First-principles data

| Crystal | Space group | System | Theory | Result | experimental value |
|---|---|---|---|---|---|
| CaTiPt2Sn | I-4m2 | cell parameters taken from CaTiPt2Al | HISS | electronic density of states near the Fermi level (within about 0.2 eV) 0.501 states/eV per atom | - |
| LuScGe2 | Amm2 | - | TPSS | ΔHf -0.9 eV per atom | - |
| Tl2SnHg2Te4 | C2/m | - | PET-OMAD-S (machine-learned potential) | volume per atom 31 Å3/atom | - |
| Cs2TeBr4I2 | C2/m | - | HSEsol | calculated energy band gap 2.1 eV | Cs2TeBr4I2 (alloy, Fm-3m): optical gap = 1.73 eV (300 K, UV-visible absorption onset) |
| Pb4Cd2S3Se3 | C2/m | - | DFT-r2SCAN | ΔHf -0.7 eV per atom | - |
| ZnBe4SSe4 | I-4m2 | - | DFT-PBEsol | lowest ω_opt(Γ) (< 0 if imaginary) 69.29 cm-1 | - |
| Ti3PtB4 | Pmmm | - | DFT-PBEsol | B0 248 GPa | - |
| Pd2B | Pnnm | +1% uniaxial strain along [001] | DFT (LDA) | electronic density of states near the Fermi level (within about 0.2 eV) 0.279 states/eV per atom | - |
| zinc-blende CdS | F-43m | +4.5% shear strain between [110] and [001] | DFT-HSE06 | calculated energy band gap 2.0 eV | unstrained CdS (sphalerite, F-43m): band gap = 2.42 eV (298 K) |
| AgCd2AlTe4 | I-42m | at p = 1.5 GPa | DFT-r2SCAN | lattice constant a 6.401 angstrom; c-axis length 12.46 angstrom; D_calc 5.660 g/cc; mean nearest-neighbor separation 2.681 angstrom; shortest Te–neighbor distance in the first coordination shell 2.612 angstrom; d_max from Te to its first coordination shell 2.803 angstrom | - |
| half-Heusler LiCaP | - | - | DFT-HSE06 | calculated energy band gap 2.6 eV | - |
| YMoN3 | Ama2 | under biaxial strain of -1.5% in the (010) plane | DFT-r2SCAN | total energy per atom referenced to zero strain 5.166 meV/atom; average in-plane stress (tensile positive) -3.775 GPa | - |